Computed values

Within PET-OMat-S (machine-learned potential), Al$_{3}$GaSr (Cmmm, #65) is found to have a heat of formation of -0.30 eV/atom.

Within SevenNet-0 (machine-learned potential), AlNi$_{6}$Ru (P4/mmm, #123) (+0.8% uniaxial strain along [110]) is found to have a strain-induced change in total energy of 0.283 meV atom⁻¹ and a longitudinal stress in uniaxial tension (+) or compression (−) of 1.009 GPa.

Within PBEsol, Al$_{2}$MgO$_{6}$Zr (P4/mmm, #123) (remark: without LO-TO splitting) is found to have a maximum zone-center phonon frequency (no LO-TO splitting) of 883 cm-1.

F$_{2}$Zn (P6$_{2}$22, #180) was studied in CHGNet 0.3.0 (machine-learned potential), where its volume per atom equals 22.4 Å3/atom. Experimentally, F2Zn (P42/mnm) has a volume of 11.55 Å³/atom (diffraction).